Relaxed structures from a DFT study of interstitial Ni in HfSiO4 (I41/amd)

They can include metastable forms and reference structures, such as a clean host or a free molecule. Learned potentials proposed many of the starting structures, and made any amorphous part.

A periodic cell (Hf42NiO168Si42, charge -4), relaxed in r2SCAN:
253
Lattice="-13.1625 0 5.9708 -6.5812 -13.1625 0 3.2906 3.2906 14.927" pbc="T T T"
O -4.523 -8.233 0.335
Si -3.299 -4.952 0.74
O -7.281 -12.654 0.857
O -6.567 -10.364 1.148
O -9.898 -12.727 1.794
O -3.287 -6.164 1.827
O -3.291 -3.734 1.819
Si -6.616 -11.755 2.134
Si -6.579 -4.963 2.232
Hf -3.158 -1.641 2.246
O -5.333 -1.646 2.64
O -7.81 -8.253 2.651
O -5.378 -8.235 2.667
O -1.169 -1.624 2.713
O -11.955 -11.514 3.322
O -7.812 -11.526 3.301
O -7.796 -4.946 3.312
O -5.36 -4.948 3.31
O -5.379 -11.211 3.489
Hf -9.835 -11.531 3.72
Si -6.599 -8.241 3.741
Hf -9.877 -4.938 3.732
Hf -3.273 -4.923 3.718
Si -6.542 -1.645 3.727
O -9.889 -9.446 4.138
O -9.879 -7.021 4.144
O -9.856 -2.875 4.117
O -3.295 -2.865 4.149
O -3.29 -6.992 4.157
O -3.292 -0.425 4.158
O -13.182 -9.451 4.806
O -13.173 -7.02 4.816
O -6.59 -6.995 4.795
O -6.554 -2.872 4.793
O -6.562 -0.422 4.8
O -6.652 -9.401 4.869
O -0.187 -0.433 4.952
Hf -13.179 -11.521 5.235
Hf -6.573 -11.548 5.199
Si -9.888 -8.238 5.224
Hf -13.194 -4.914 5.218
Hf -6.579 -4.93 5.216
Si -9.855 -1.663 5.214
Si -3.298 -1.649 5.229
O -17.704 -11.563 5.623
O -15.273 -11.531 5.648
O -11.106 -11.516 5.649
O -8.671 -11.483 5.637
O -8.657 -4.958 5.624
O -11.089 -4.946 5.633
O -4.507 -4.937 5.633
O -2.073 -4.913 5.638
O -8.609 -1.649 6.226
O -15.249 -8.222 6.299
O -11.107 -8.245 6.299
O -8.679 -8.228 6.31
O -4.515 -8.221 6.307
O -11.078 -1.703 6.258
O -2.118 -1.694 6.345
O -4.527 -1.64 6.302
Si -16.508 -11.529 6.733
Si -9.881 -11.513 6.714
Hf -13.178 -8.195 6.725
Hf -6.601 -8.237 6.708
Si -9.871 -4.971 6.711
Si -3.291 -4.931 6.71
Hf -6.625 -1.642 6.737
Hf -13.115 -1.553 6.875
O -13.402 -3.793 6.959
O -13.172 -10.283 7.13
O -6.592 -6.161 7.129
O -6.577 -3.735 7.116
O -6.596 0.448 7.139
O -6.576 -10.287 7.155
O -13.152 -6.152 7.158
O -0.006 0.431 7.194
O -16.467 -10.289 7.779
O -9.876 -10.302 7.804
O -9.869 -6.202 7.773
O -3.294 -6.15 7.788
O -9.824 -3.8 7.817
O -3.313 -3.728 7.806
O -9.821 0.427 7.835
O -3.285 0.434 7.799
Si -13.169 -11.494 8.217
Si -6.577 -11.504 8.228
Hf -16.465 -8.258 8.228
Hf -9.888 -8.233 8.211
Hf -3.303 -8.225 8.214
Si -6.594 -4.94 8.204
Si -13.153 -4.847 8.177
Hf -3.301 -1.644 8.2
Hf -10.083 -1.71 8.28
O -12.072 -2.583 8.457
O -14.385 -8.213 8.626
O -11.952 -8.225 8.634
O -7.811 -8.233 8.624
O -5.372 -8.219 8.629
O -7.791 -1.683 8.579
O -5.363 -1.636 8.639
O -1.238 -1.649 8.641
Ni -11.662 0.077 8.668
O -14.352 -11.455 9.322
O -11.933 -11.506 9.28
O -11.948 -5.033 9.281
O -7.8 -4.952 9.294
O -14.361 -4.858 9.29
O -5.375 -4.935 9.283
O -1.214 1.669 9.312
O 1.223 1.658 9.309
Si -12.809 -1.512 9.614
Si -13.172 -8.195 9.712
Si -6.593 -8.226 9.698
Hf -9.898 -4.915 9.692
Hf -3.305 -4.93 9.696
Si -6.616 -1.631 9.689
Si -0.006 -1.645 9.69
Hf -3.288 1.643 9.705
Hf -16.474 -11.572 9.778
O -16.437 -9.42 10.121
O -9.885 -9.443 10.123
O -9.872 -7.007 10.114
O -3.311 -7.001 10.103
O -3.303 -2.864 10.122
O -3.292 -0.423 10.126
O -9.864 -2.856 10.164
O -9.328 -0.358 10.319
O -13.151 -9.414 10.793
O -6.596 -9.44 10.78
O -13.192 -6.986 10.794
O -6.601 -7.004 10.771
O -6.6 -2.851 10.78
O -13.04 -2.787 10.814
O -6.549 -0.426 10.793
O -0.002 -0.429 10.777
Hf -13.173 -11.502 11.189
Si -16.457 -8.217 11.198
Si -9.891 -8.219 11.192
Si -3.296 -8.217 11.187
Hf -6.606 -4.916 11.187
Hf -13.156 -4.831 11.161
Si -9.817 -1.593 11.206
Si -3.298 -1.645 11.196
Hf 0.019 1.646 11.204
O -11.097 -4.946 11.608
O -8.669 -4.928 11.611
O -4.524 -4.936 11.602
O -2.094 -4.941 11.602
O -4.503 1.647 11.607
O -2.069 1.65 11.62
O 2.092 1.659 11.599
O -17.65 -11.585 11.689
O -15.193 -11.395 11.688
O -4.53 -8.218 12.242
O -15.251 -8.217 12.292
O -11.102 -8.214 12.273
O -8.679 -8.227 12.272
O -4.508 -1.654 12.279
O -2.078 -1.651 12.271
O -11.04 -1.552 12.299
O -8.644 -1.766 12.36
Hf -13.168 -1.614 12.626
Hf -13.177 -8.199 12.681
Hf -6.616 -8.204 12.672
Si -9.887 -4.939 12.687
Si -3.309 -4.935 12.686
Hf -0.007 -1.652 12.678
Hf -6.593 -1.638 12.69
Si -3.291 1.64 12.693
Si -9.841 1.652 12.731
O -13.118 -10.278 13.114
O -6.557 -10.294 13.11
O -13.17 -6.148 13.112
O -6.654 -6.114 13.057
O -13.171 -3.71 13.105
O -6.566 -3.705 13.11
O -6.576 0.437 13.108
O 0.006 0.429 13.088
O -16.472 -10.29 13.804
O -9.885 -10.302 13.766
O -9.884 -6.16 13.765
O -3.313 -6.149 13.76
O -9.908 -3.74 13.783
O -3.299 -3.721 13.76
O -9.797 0.439 13.811
O -3.294 0.418 13.764
Hf -3.389 -8.252 14.168
Hf -9.899 -8.236 14.186
Si -13.175 -4.926 14.175
Si -6.596 -4.932 14.173
Hf -3.297 -1.663 14.185
Hf -9.876 -1.649 14.177
Si 0.016 1.638 14.187
Si -6.556 1.66 14.18
O -5.505 -8.011 14.468
O -14.393 -8.219 14.603
O -11.96 -8.212 14.598
O -7.865 -8.243 14.604
O -11.938 -1.652 14.609
O -7.795 -1.646 14.622
O -5.364 -1.647 14.596
O -1.239 -1.649 14.6
O -1.227 1.641 15.229
O -5.381 -4.958 15.253
O -14.393 -4.931 15.259
O -11.964 -4.935 15.266
O -7.813 -4.933 15.254
O -5.344 1.638 15.265
O 1.21 1.588 15.27
O -7.773 1.668 15.256
Si -6.612 -8.21 15.649
Si -13.174 -8.22 15.677
Hf -3.298 -5.027 15.689
Hf -9.891 -4.94 15.671
Si -6.573 -1.653 15.681
Hf -9.856 1.643 15.691
Hf -3.255 1.635 15.69
O -16.453 -9.434 16.085
O -9.899 -9.444 16.094
O -9.898 -7.012 16.096
O -9.873 -2.878 16.083
O -3.301 -2.892 16.086
O -9.874 -0.436 16.098
O -3.292 -0.449 16.086
O -13.157 -9.441 16.747
O -6.614 -7.006 16.745
O -13.176 -2.864 16.749
O -13.169 -7.003 16.752
O -6.565 -2.875 16.752
O -6.564 -0.435 16.751
Si -9.883 -8.23 17.179
Hf -13.18 -4.938 17.167
Hf -6.59 -4.95 17.167
Si -9.87 -1.661 17.162
Hf -6.561 1.642 17.162
O -8.637 1.633 17.537
O -11.103 -4.935 17.582
O -8.67 -4.94 17.578
O -4.481 1.641 17.581
O -15.233 -8.198 18.208
O -11.102 -1.681 18.22
O -8.64 -1.685 18.217
O -11.105 -8.228 18.255
Si -9.838 1.633 18.649
Hf -13.189 -8.245 18.68
Si -9.885 -4.941 18.663
O -6.584 2.842 19.045
O -13.178 -6.16 19.077
O -13.197 -3.737 19.061
O -9.849 0.37 19.63
O -9.793 2.875 19.664
Si -13.179 -4.944 20.155
O -12.002 -1.716 20.508

A periodic cell (Hf16NiO64Si16, charge +1, atomic moments summing to 1 μB), relaxed in r2SCAN:
97
Lattice="6.5812 -6.5812 5.9708 6.5812 6.5812 5.9708 -6.5812 -6.5812 5.9708" pbc="T T T"
Ni 1.682 0.147 1.715
O -1.217 -1.664 2.641
O 1.219 -1.739 2.669
Si -0.014 -1.666 3.738
Hf 3.346 1.679 3.752
O 3.301 -0.424 4.129
O 3.327 -2.86 4.16
O -0.015 -2.862 4.829
O -0.005 -0.419 4.783
Hf 0.005 -4.933 5.221
Si 3.294 -1.627 5.23
O -4.488 -4.888 5.615
O -2.056 -4.867 5.602
O 2.073 -4.926 5.642
O 4.501 -4.92 5.632
O 2.071 1.65 5.602
O 4.502 1.661 5.635
O 2.069 -1.634 6.297
O 4.508 -1.615 6.307
Si -3.248 -4.87 6.691
Si 3.289 -4.917 6.722
Hf -0.003 -1.644 6.721
Hf 6.581 -1.617 6.713
Si 3.273 1.657 6.707
Hf 6.503 4.869 6.695
O -0.013 -6.146 7.133
O 0.004 -3.709 7.139
O 6.538 -3.682 7.105
O 6.584 0.434 7.126
O 6.574 2.849 7.116
O 6.41 -6.124 7.155
O -3.03 -6.126 7.772
O 3.305 -6.134 7.801
O -3.274 -3.699 7.809
O 3.29 -3.699 7.802
O 3.273 0.443 7.786
O 3.273 2.877 7.782
Hf 3.284 -8.208 8.213
Si 0.005 -4.927 8.209
Si 6.476 -4.844 8.209
Hf 3.288 -1.625 8.214
Si 6.582 1.641 8.211
Hf -3.202 -8.304 8.254
O -1.178 -8.242 8.624
O 1.235 -8.206 8.62
O -1.22 -1.632 8.632
O 1.214 -1.62 8.625
O 5.357 -1.646 8.631
O 7.793 -1.635 8.616
O 7.802 -4.998 9.178
O -1.195 -4.904 9.312
O 1.217 -4.933 9.291
O 5.338 -4.85 9.334
O 5.364 1.652 9.275
O 7.798 1.653 9.289
Si 0.032 -8.216 9.704
Hf 3.265 -4.913 9.718
Si 0 -1.623 9.704
Si 6.581 -1.644 9.701
Hf 9.863 1.638 9.715
Hf 3.295 1.673 9.682
O 3.292 -9.416 10.101
O 3.298 -6.986 10.119
O 9.856 -2.854 10.118
O 3.235 -2.838 10.143
O 3.312 -0.398 10.123
O 9.864 -0.42 10.118
O 0.014 -9.431 10.775
O 0.005 -6.997 10.776
O 6.617 -2.874 10.767
O 0.004 -2.847 10.787
O -0.007 -0.418 10.801
O 6.57 -0.431 10.786
Hf -0.021 -11.488 11.158
Si 3.294 -8.208 11.192
Hf 0.006 -4.938 11.193
Hf 6.564 -4.938 11.217
Si 3.291 -1.609 11.203
Si 9.846 -1.636 11.19
O 2.068 -4.927 11.618
O 4.503 -4.932 11.625
O 2.075 -8.218 12.27
O 4.507 -8.214 12.276
O 4.508 -1.689 12.277
O 11.065 -1.651 12.265
O 8.643 -1.625 12.274
O 2.067 -1.517 12.307
Si 3.286 -4.946 12.693
Hf 6.59 -1.638 12.679
O 6.577 -6.144 13.091
O 6.586 -3.715 13.096
O 3.283 -6.153 13.774
O 3.285 -3.732 13.776
Hf 3.288 -8.209 14.176
Si 6.579 -4.931 14.175
O 5.361 -4.927 15.257
O 7.789 -4.931 15.259

A periodic cell (Hf16NiO64Si16, charge +3, net moment 1 μB), relaxed in HSE06 with forces of up to 0.18 eV/Å left:
97
Lattice="6.5812 -6.5812 5.9708 6.5812 6.5812 5.9708 -6.5812 -6.5812 5.9708" pbc="T T T"
Ni 1.645 0.216 1.505
O -1.191 -1.69 2.647
O 1.254 -1.422 2.638
Si 0.008 -1.581 3.739
Hf 3.371 1.684 3.783
O 3.328 -0.431 4.133
O 3.311 -2.861 4.175
O 0.079 -2.823 4.773
O -0.016 -0.373 4.814
Hf 0.03 -4.914 5.207
Si 3.298 -1.622 5.245
O -2.085 -4.857 5.558
O 2.069 1.649 5.574
O 4.506 1.677 5.643
O 4.486 -4.958 5.655
O 2.077 -4.933 5.662
O -4.604 -5.083 6.022
O 2.081 -1.622 6.311
O 4.508 -1.623 6.318
Si 3.28 -4.925 6.749
Si -3.147 -4.826 6.723
Hf 0.005 -1.636 6.729
Hf 6.579 -1.62 6.735
Si 3.262 1.659 6.688
Hf 6.439 4.803 6.661
O -0.035 -6.133 7.123
O -0.007 -3.714 7.123
O 6.428 -3.707 7.104
O 6.59 0.432 7.128
O 6.639 2.846 7.135
O 6.452 -6.175 7.201
O -3.162 -6.176 7.749
O 3.325 -6.133 7.828
O -3.137 -3.707 7.847
O 3.297 -3.715 7.828
O 3.271 0.453 7.773
O 3.264 2.868 7.771
Hf 3.276 -8.206 8.238
Si 0.011 -4.925 8.201
Si 6.437 -4.825 8.228
Hf 3.285 -1.637 8.221
Si 6.611 1.626 8.21
Hf -3.147 -8.361 8.29
O -1.164 -8.243 8.648
O 1.234 -8.195 8.628
O 7.783 -1.671 8.627
O -1.218 -1.623 8.634
O 1.209 -1.622 8.639
O 5.354 -1.648 8.653
O 7.893 -5.081 8.932
O -1.196 -4.957 9.296
O 1.213 -4.932 9.288
O 7.805 1.633 9.302
O 5.386 1.661 9.254
O 5.375 -4.855 9.393
Hf 3.349 1.659 9.601
Si 0.053 -8.222 9.723
Hf 3.26 -4.916 9.745
Si 6.577 -1.651 9.716
Si -0.008 -1.622 9.706
Hf 9.855 1.616 9.732
O 3.245 -9.463 10.138
O 3.307 -7.015 10.13
O 9.833 -2.856 10.134
O 3.306 -0.373 10.136
O 9.855 -0.433 10.128
O 3.212 -2.823 10.177
O 0.038 -9.438 10.788
O 0.016 -7.014 10.793
O -0.022 -2.861 10.776
O 6.627 -2.881 10.784
O -0.038 -0.431 10.818
O 6.565 -0.434 10.792
Hf -0.081 -11.476 11.166
Si 3.295 -8.232 11.206
Hf 0.018 -4.967 11.188
Si 3.283 -1.582 11.211
Si 9.819 -1.64 11.199
Hf 6.522 -4.923 11.321
O 2.067 -4.949 11.62
O 4.486 -4.92 11.667
O 2.088 -8.252 12.294
O 4.518 -8.23 12.268
O 4.481 -1.69 12.303
O 11.036 -1.661 12.274
O 8.638 -1.613 12.294
O 2.037 -1.423 12.312
Si 3.261 -4.955 12.712
Hf 6.595 -1.625 12.686
O 6.602 -6.128 13.149
O 6.608 -3.713 13.15
O 3.281 -6.15 13.794
O 3.232 -3.735 13.786
Hf 3.293 -8.201 14.183
Si 6.61 -4.922 14.234
O 5.366 -4.905 15.279
O 7.803 -4.932 15.347

A periodic cell (Hf16NiO64Si16, charge +2, net moment 2 μB), relaxed in HSE06 with forces of up to 0.10 eV/Å left:
97
Lattice="6.5812 -6.5812 5.9708 6.5812 6.5812 5.9708 -6.5812 -6.5812 5.9708" pbc="T T T"
Ni 1.645 0.155 1.507
O 1.239 -1.494 2.646
O -1.203 -1.693 2.654
Si 0.003 -1.606 3.739
Hf 3.352 1.676 3.765
O 3.32 -0.431 4.137
O 3.308 -2.854 4.169
O 0.058 -2.833 4.789
O -0.022 -0.393 4.81
Hf 0.026 -4.919 5.215
Si 3.296 -1.624 5.244
O 4.48 -4.923 5.638
O -2.066 -4.846 5.569
O 2.074 1.647 5.594
O 4.503 1.668 5.648
O 2.075 -4.933 5.659
O -4.555 -5.057 5.911
O 2.078 -1.624 6.309
O 4.507 -1.623 6.316
Si -3.154 -4.851 6.729
Si 3.282 -4.924 6.741
Hf 0.002 -1.635 6.729
Hf 6.581 -1.621 6.732
Si 3.269 1.656 6.703
Hf 6.443 4.834 6.67
O -0.026 -6.136 7.135
O -0.003 -3.712 7.132
O 6.474 -3.696 7.119
O 6.588 0.437 7.131
O 6.615 2.852 7.135
O 6.347 -6.14 7.171
O -3.058 -6.14 7.781
O 3.316 -6.136 7.816
O -3.184 -3.696 7.832
O 3.294 -3.713 7.819
O 3.272 0.449 7.788
O 3.264 2.866 7.786
Hf 3.277 -8.211 8.234
Si 0.008 -4.924 8.21
Si 6.442 -4.851 8.223
Hf 3.287 -1.636 8.22
Si 6.597 1.635 8.212
Hf -3.152 -8.33 8.281
O -1.163 -8.255 8.649
O 1.235 -8.199 8.633
O -1.216 -1.623 8.636
O 1.212 -1.624 8.642
O 5.358 -1.644 8.649
O 7.785 -1.649 8.628
O 7.843 -5.056 9.043
O -1.189 -4.923 9.313
O 1.216 -4.933 9.291
O 7.799 1.644 9.297
O 5.374 1.656 9.262
O 5.355 -4.844 9.382
Hf 3.323 1.657 9.647
Si 0.051 -8.224 9.726
Hf 3.264 -4.92 9.738
Si -0.006 -1.624 9.708
Si 6.579 -1.645 9.714
Hf 9.863 1.628 9.729
O 3.249 -9.452 10.139
O 3.306 -7.012 10.129
O 9.834 -2.854 10.128
O 3.313 -0.393 10.14
O 9.858 -0.429 10.132
O 3.231 -2.833 10.162
O 0.038 -9.436 10.794
O 0.013 -7.01 10.789
O -0.018 -2.855 10.782
O 6.623 -2.87 10.783
O -0.03 -0.431 10.814
O 6.566 -0.431 10.793
Hf -0.061 -11.486 11.184
Si 3.293 -8.226 11.207
Hf 0.01 -4.954 11.191
Si 3.287 -1.605 11.212
Si 9.821 -1.643 11.196
Hf 6.549 -4.926 11.275
O 2.073 -4.938 11.625
O 4.498 -4.925 11.659
O 2.086 -8.23 12.293
O 4.514 -8.224 12.272
O 4.494 -1.693 12.296
O 11.034 -1.672 12.273
O 8.637 -1.618 12.289
O 2.052 -1.492 12.305
Si 3.276 -4.947 12.709
Hf 6.594 -1.631 12.69
O 6.601 -6.132 13.134
O 6.609 -3.716 13.135
O 3.283 -6.144 13.791
O 3.257 -3.729 13.786
Hf 3.291 -8.203 14.187
Si 6.603 -4.925 14.218
O 5.368 -4.913 15.273
O 7.799 -4.934 15.327

A periodic cell (Hf16NiO64Si16, charge +1, net moment 1 μB), relaxed in HSE06 with forces of up to 0.11 eV/Å left:
97
Lattice="6.5812 -6.5812 5.9708 6.5812 6.5812 5.9708 -6.5812 -6.5812 5.9708" pbc="T T T"
O 1.222 -1.523 2.622
O -1.212 -1.691 2.653
Si 0.004 -1.611 3.723
Hf 3.312 1.673 3.764
O 3.288 -2.845 4.145
O 3.299 -0.423 4.129
O 0.057 -2.834 4.784
O -0.021 -0.402 4.799
Hf 0.026 -4.912 5.207
Si 3.291 -1.624 5.224
O 2.078 -4.935 5.638
O 4.485 -4.906 5.619
O -2.049 -4.848 5.593
O 2.085 1.648 5.636
O 4.505 1.655 5.643
O -4.502 -4.991 5.749
O 2.081 -1.62 6.3
O 4.508 -1.633 6.294
Si 3.287 -4.928 6.719
Si -3.182 -4.849 6.718
Hf 0.002 -1.625 6.712
Hf 6.585 -1.626 6.722
Si 3.29 1.651 6.721
Hf 6.492 4.857 6.679
O -0.014 -6.129 7.127
O 0 -3.704 7.127
O 6.565 -3.702 7.12
O 6.588 0.434 7.126
O 6.586 2.847 7.125
Ni -4.957 -6.427 7.246
O 6.33 -6.121 7.162
O -3.102 -6.121 7.772
O 3.302 -6.142 7.793
O -3.246 -3.688 7.819
O 3.286 -3.715 7.788
O 3.293 0.441 7.801
O 3.283 2.862 7.797
Hf -3.213 -8.295 8.234
Hf 3.283 -8.22 8.221
Si 0 -4.917 8.205
Si 6.519 -4.867 8.235
Hf 3.294 -1.644 8.207
Si 6.586 1.637 8.205
O -1.19 -8.233 8.634
O 1.224 -8.205 8.624
O -1.213 -1.614 8.623
O 1.216 -1.633 8.633
O 5.368 -1.633 8.625
O 7.794 -1.637 8.63
O -1.206 -4.918 9.295
O 1.211 -4.926 9.283
O 5.342 -4.863 9.328
O 7.771 -4.902 9.288
O 5.371 1.65 9.27
O 7.801 1.654 9.277
Si 0.025 -8.217 9.707
Hf 3.28 -4.932 9.711
Si -0.003 -1.626 9.699
Si 6.579 -1.627 9.705
Hf 3.307 1.646 9.68
Hf 9.867 1.643 9.704
O 3.255 -9.449 10.131
O 3.301 -7.015 10.115
O 3.301 -2.857 10.101
O 9.856 -2.847 10.124
O 3.293 -0.422 10.145
O 9.867 -0.422 10.124
O 0.017 -9.431 10.778
O 0.008 -7.006 10.778
O -0.036 -2.855 10.765
O 6.582 -2.834 10.792
O -0.007 -0.428 10.801
O 6.574 -0.409 10.777
Hf -0.05 -11.483 11.177
Si 3.291 -8.225 11.197
Hf 0.007 -4.943 11.184
Hf 6.574 -4.91 11.215
Si 3.3 -1.663 11.19
Si 9.84 -1.636 11.193
O 2.076 -4.928 11.613
O 4.503 -4.93 11.627
O 2.082 -8.217 12.279
O 4.511 -8.228 12.265
O 2.071 -1.734 12.258
O 4.502 -1.663 12.282
O 11.048 -1.66 12.272
O 8.642 -1.625 12.276
Si 3.289 -4.94 12.688
Hf 6.586 -1.626 12.683
O 6.599 -6.134 13.112
O 6.599 -3.708 13.117
O 3.288 -6.144 13.77
O 3.297 -3.735 13.779
Hf 3.291 -8.199 14.182
Si 6.598 -4.923 14.189
O 5.374 -4.921 15.261
O 7.796 -4.931 15.291

A periodic cell (Hf16NiO64Si16), relaxed in HSE06 with forces of up to 0.18 eV/Å left:
97
Lattice="6.5812 -6.5812 5.9708 6.5812 6.5812 5.9708 -6.5812 -6.5812 5.9708" pbc="T T T"
O 1.221 -1.667 2.645
O -1.202 -1.742 2.655
Si 0.02 -1.669 3.732
Hf 3.292 1.632 3.721
O 3.266 -2.839 4.115
O 3.306 -0.432 4.153
O 0.028 -2.868 4.82
O -0.005 -0.437 4.783
Hf 0.041 -4.944 5.237
Si 3.3 -1.653 5.219
O 4.504 -4.754 5.517
O -4.476 -4.951 5.628
O -2.05 -4.95 5.646
O 2.121 -4.948 5.641
O 2.103 1.625 5.638
O 4.524 1.637 5.646
O 2.092 -1.656 6.301
O 4.517 -1.669 6.293
Si -3.271 -4.948 6.713
Si 3.369 -4.923 6.7
Hf 0.017 -1.654 6.715
Hf 6.597 -1.66 6.719
Si 3.31 1.61 6.716
Hf 6.636 4.861 6.696
O 0.023 -6.156 7.142
O 6.731 -6.153 7.138
O 0.028 -3.731 7.141
O 6.603 -3.723 7.116
O 6.591 0.406 7.14
O 6.625 2.817 7.122
Ni 4.915 -6.418 7.518
O -3.275 -6.16 7.79
O 3.1 -6.167 7.813
O -3.277 -3.734 7.786
O 3.31 -3.735 7.81
O 3.318 0.399 7.791
O 3.281 2.807 7.812
Hf 3.254 -8.313 8.238
Hf -3.281 -8.234 8.211
Si 0.018 -4.942 8.217
Si 6.56 -4.893 8.236
Hf 3.309 -1.671 8.21
Si 6.6 1.618 8.215
O -1.212 -8.238 8.629
O 1.206 -8.249 8.63
O -1.196 -1.664 8.627
O 5.388 -1.666 8.637
O 7.811 -1.65 8.63
O 1.23 -1.645 8.629
O -1.204 -4.945 9.284
O 1.215 -4.934 9.31
O 7.801 -4.939 9.289
O 5.385 1.641 9.284
O 7.806 1.629 9.294
O 5.415 -4.739 9.405
Si -0.003 -8.238 9.704
Hf 3.296 -4.94 9.729
Si 0.016 -1.654 9.701
Si 6.604 -1.648 9.712
Hf 3.319 1.613 9.713
Hf 9.888 1.653 9.696
O 3.287 -9.464 10.132
O 3.322 -7.037 10.118
O 3.29 -2.873 10.128
O 9.869 -2.874 10.103
O 3.32 -0.452 10.12
O 9.912 -0.446 10.147
O 0.028 -9.449 10.772
O 0.004 -7.028 10.779
O 0.036 -2.875 10.774
O 6.639 -2.835 10.816
O -0.006 -0.451 10.79
O 6.597 -0.427 10.78
Hf 0.03 -11.512 11.169
Si 3.308 -8.241 11.203
Hf 0.012 -4.962 11.191
Hf 6.602 -4.925 11.205
Si 3.319 -1.661 11.196
Si 9.883 -1.679 11.197
O 2.095 -4.964 11.612
O 4.518 -4.968 11.639
O 2.093 -8.23 12.274
O 4.521 -8.246 12.275
O 11.104 -1.773 12.267
O 2.108 -1.66 12.27
O 4.528 -1.662 12.271
O 8.68 -1.675 12.283
Si 3.302 -4.96 12.698
Hf 6.598 -1.65 12.69
O 6.618 -6.165 13.096
O 6.614 -3.736 13.108
O 3.293 -6.168 13.777
O 3.294 -3.736 13.76
Hf 3.305 -8.24 14.184
Si 6.609 -4.956 14.173
O 5.392 -4.962 15.231
O 7.814 -4.961 15.262

A periodic cell (Hf16NiO64Si16, charge -1, net moment 1 μB), relaxed in HSE06 with forces of up to 0.15 eV/Å left:
97
Lattice="6.5812 -6.5812 5.9708 6.5812 6.5812 5.9708 -6.5812 -6.5812 5.9708" pbc="T T T"
O -1.216 -1.71 2.64
O 1.218 -1.657 2.647
Si 0.008 -1.624 3.723
Hf 3.246 1.618 3.703
O 3.296 -2.856 4.123
O 3.302 -0.449 4.145
O 0.015 -2.837 4.801
O -0.033 -0.41 4.791
Hf 0.061 -4.917 5.236
Si 3.3 -1.663 5.218
O 4.515 -4.9 5.533
O -4.449 -4.945 5.61
O -2.037 -4.949 5.648
O 2.141 -4.918 5.631
O 2.113 1.621 5.629
O 4.531 1.618 5.634
O 2.086 -1.653 6.284
O 4.507 -1.682 6.303
Si -3.263 -4.958 6.709
Si 3.389 -4.978 6.728
Hf 6.59 -1.687 6.734
Hf 0.008 -1.637 6.699
Si 3.324 1.595 6.704
Hf 6.656 4.896 6.662
O 6.789 -6.182 7.033
O 0.037 -6.141 7.141
O 0.032 -3.722 7.132
O 6.592 -3.741 7.122
O 6.596 0.407 7.143
O 6.625 2.83 7.115
O 2.984 -6.264 7.719
Ni 4.939 -6.407 7.771
O -3.272 -6.175 7.778
O -3.293 -3.75 7.787
O 3.27 -3.747 7.791
O 3.317 0.389 7.785
O 3.299 2.796 7.795
Hf -3.28 -8.253 8.203
Hf 3.222 -8.327 8.235
Si 0.032 -4.93 8.223
Hf 3.307 -1.689 8.215
Si 6.604 1.63 8.203
Si 6.367 -4.906 8.284
O 1.184 -8.282 8.643
O -1.221 -8.232 8.632
O -1.202 -1.675 8.611
O 1.226 -1.655 8.604
O 7.809 -1.652 8.627
O 5.392 -1.641 8.658
O 7.733 -4.99 9.277
O -1.207 -4.947 9.272
O 1.229 -4.926 9.31
O 7.81 1.649 9.286
O 5.391 1.658 9.275
O 5.464 -4.298 9.575
Si -0.024 -8.252 9.716
Hf 3.421 -4.958 9.67
Si 0.016 -1.671 9.674
Si 6.618 -1.626 9.726
Hf 3.327 1.606 9.706
Hf 9.894 1.63 9.705
O 3.283 -9.472 10.128
O 3.293 -7.053 10.109
O 3.261 -2.871 10.112
O 9.881 -2.886 10.108
O 3.316 -0.454 10.123
O 9.875 -0.468 10.136
O 0.014 -0.46 10.738
O 0 -9.462 10.782
O -0.002 -7.042 10.785
O 0.029 -2.875 10.759
O 6.601 -0.384 10.771
O 6.771 -2.747 10.885
Hf 0.046 -11.539 11.2
Si 3.295 -8.248 11.197
Hf 0.035 -4.965 11.177
Hf 6.607 -4.862 11.209
Si 3.328 -1.675 11.185
Si 9.885 -1.688 11.199
O 2.094 -4.981 11.619
O 4.522 -5.022 11.653
O 4.506 -8.251 12.27
O 2.085 -8.249 12.273
O 2.127 -1.686 12.267
O 4.541 -1.675 12.255
O 8.694 -1.722 12.295
O 11.114 -1.69 12.258
Si 3.295 -4.981 12.695
Hf 6.612 -1.626 12.699
O 6.624 -6.165 13.113
O 6.603 -3.728 13.12
O 3.285 -6.181 13.785
O 3.307 -3.751 13.756
Hf 3.299 -8.251 14.183
Si 6.609 -4.954 14.18
O 5.392 -4.961 15.234
O 7.823 -4.95 15.255
